Simulation summary

We ran DFT (PBEsol) on rock-salt CsF (at 1 GPa) and found that its calculated bandgap is 5.48 eV. Measurements on CsF (Fm-3m) at ambient pressure find a band gap of 10.0 eV.
When calcium magnesium antimonide (CaMg₂Sb₂) (P3̄m1) (-1% biaxial strain in the (0001) plane) is calculated with WC, the me* is 0.30 m_0.
When sodium arsenide (NaAs₃) (R3̄m) is calculated with DFT-LDA, the frequency of the lowest Γ-point optical mode (negative values denote imaginary frequencies) is -90.06 cm-1.
When tantalum lutetium sulfide (TaLuS₂) (P6̄m2) is calculated with r2SCAN+SOC, the E_form is -1.14 eV per atom.
We ran rev-vdW-DF2 on Ga2AlBN4 (P-42m) (+2.25% biaxial strain in the (001) plane, other dimensions held) and found that its energy relative to the unstrained structure is 13.85 meV per atom and its ⟨σ∥⟩ (tension positive) is 10.27 GPa.
We ran DFT (PBE) on V (Im-3m) (+1% biaxial strain in the (001) plane) and found that its V/N is 13.6 Å3/atom. In experiments on unstrained V (Im-3m), the volume is 13.94 Å³/atom (diffraction).
We ran DFT (r2SCAN) on fluorite-type AuIn₂ (-0.5% uniaxial strain along [001]) and found that its basal-plane ρe-ph at 300 K is 7.846 μΩ cm, its c-axis electron-phonon resistivity at 300 K is 7.968 μΩ cm, its electron-phonon coupling parameter is 0.411 and its mean free path of electrons at 300 K is 15.07 nm. When unstrained AuIn2 (Fm-3m) is measured, the resistivity is 6.3 μΩ cm (273 K) and the resistivity is 8 μΩ cm (295 K, quoted from Jan et al.).
When MoSi₃C₄ (P3m1) is calculated with DFT (PBEsol), the E_form is 0.01 eV per atom.
When BeZnS2 (P-4m2) is calculated with DFT (PBE), the V/N is 17.2 Å3/atom.
We ran DFT (PBEsol) on rock-salt HfC (Fm3̄m) and found that its E_form is -1.01 eV per atom. As measured, it has a formation enthalpy of -227 kJ/mol (298 K, combustion calorimetry).
When barium calcium sulfide (BaCa₃S₄) (Pm3̄m) is calculated with PET-OMAD-S (machine-learned potential), the polycrystalline shear wave velocity is 3.280 km/s and the elastic Debye temperature θD is 368.9 K.
We ran DFT (PBEsol) on AlB2-type ScB₂ and found that its DOS near EF (about ±0.2 eV) is 0.307 states/eV per atom, its Fermi velocity averaged over the Fermi surface is 6.079 10⁵ m/s, its isotropic shear modulus μ (Hill approximation) is 202.3 GPa, its aggregate Young's modulus Y (VRH) is 454.3 GPa, its c11 is 512.4 GPa and its c12 is 50.40 GPa. Experiment gives it a Young's modulus of 480 GPa (experiment quoted from Levchenko et al.).
When lanthanum telluride (LaTe) (P6₃/mmc) is calculated with MACE-MPA-0 (machine-learned potential), the V/N is 34.6 Å3/atom. Experiment gives LaTe (Fm-3m) a volume of 33.11 Å³/atom (diffraction).
We ran rSCAN on AlBNP (P3m1) (+0.5% uniaxial strain along [11-20]) and found that its harmonic average of the effective mass of holes over crystal directions is 0.374 m_0.
When D022 VAl₃ (at 3 GPa) is calculated with DFT (PBE), the Fermi velocity averaged over the Fermi surface is 2.172 10⁵ m/s.
When hcp Sc (-4.5% uniaxial strain along [0001], other dimensions held) is calculated with DFT (r2SCAN), the bulk resistivity × MFP, basal plane is 14.07 10⁻¹⁶ Ω m², the ρλ along the c-axis is 5.063 10⁻¹⁶ Ω m², the energy relative to the unstrained structure is 16.84 meV per atom and the uniaxial stress σ (positive in tension) is -4.944 GPa.